Calculated properties

Q: What does vdW-DF2 give for LaNi12B6 in Cmc2_1?
A: The spin magnetic moment of Ni is 0.00 μB.

Task: estimate the revPBE result for nickel phosphorus trisulfide (NiPS3) in C2/m (remark: it relaxed far from the starting structure).
Answer: spin magnetic moment of Ni 1.20 μB
In experiments on it, the ordered moment is 1.05 μB (monoclinic layered honeycomb, for Ni, quoted from earlier experiment).

Q: What does PBE0 give for nickel carbonate (NiCO3) in R-3c?
A: The spin magnetic moment of Ni is 1.74 μB.
Experiment gives it an ordered moment of 1.9 μB (for Ni, at 4.5 K, by neutron diffraction, on a powder).

Q: What does r2SCAN+rVV10 give for Heusler Ni2HfAl in Fm-3m?
A: The spin magnetic moment of Ni is 0.00 μB.

Task: estimate the GGA-PBE result for NiTa2O6 in P42/mnm.
Answer: spin magnetic moment of Ni 1.55 μB
Experimentally, it has an ordered moment of 1.6 μB (for Ni, 1.5 K, neutron powder diffraction).